Calculated properties

[PW91] Au2Cu3 intermetallic in C2/m, No. 12: density of states N(E) averaged over approximately E_F ± 0.2 eV = 0.262 states/eV per atom
[PBE+D3(BJ)] MgSbSe3 in R-3, sheet, 2 layers: theoretical energy band gap = 0.97 eV
[revPBE+D3(BJ)] Ga6Te5Se, free-standing 2D crystal (remark: doubtful): valence band maximum below the vacuum level = 5.15 eV
[DFT (PBE)] B20 manganese monosilicide, (001) facet, d_slab = 6.8 Å: surface formation energy = 2.06 J m⁻²
[PBE+D3(BJ)] Mg2ZnCd3SSe5 in P3m1, No. 156: theoretical energy band gap = 0.86 eV
[DFT (PBEsol)] SnSiGeC in Imm2, No. 44 (remark: doubtful: it includes the strain energy of another functional's geometry): ΔE_mix vs. Imm2 SnSiGe2 and Imm2 SnSiC2 = -35.95 meV/atom
[PBE+D3(BJ)] CuPt-ordered GaAs0.5Sb0.5 in R3m, No. 160, (11-20) facet, d_slab = 8.5 Å: conduction band minimum below the vacuum level = 3.97 eV
[HSE06@PBE] Ag3AsS3 in R3c: theoretical maximum bandgap in the neighbourhood of the Fermi energy = 1.877 eV, theoretical energy of the lowest unoccupied state relative to the highest occupied state = 1.877 eV; vs expt.: band gap 1.85 eV (proustite, powder, diffuse reflectance spectroscopy)
[LDA+U] ordered Zr0.5Ti0.5O2 in Pmma, No. 51, (100) facet, d_slab = 3.9 Å: valence band maximum below the vacuum level = 7.29 eV
[DFT (PBEsol)] TiTa intermetallic in Cmmm, No. 65, (010) facet, d_slab = 6.9 Å: surface formation energy = 2.28 J m⁻²
[DFT (PBEsol)] CoCuAl intermetallic in F-43m, No. 216, (110) facet, d_slab = 3.9 Å: density of states N(E) averaged over approximately E_F ± 0.2 eV = 1.039 states/eV per atom
[HSE06+D3(BJ)] Al2NP in R3m: theoretical maximum bandgap in the neighbourhood of the Fermi energy = 0.232 eV, theoretical energy of the lowest unoccupied state relative to the highest occupied state = 0.232 eV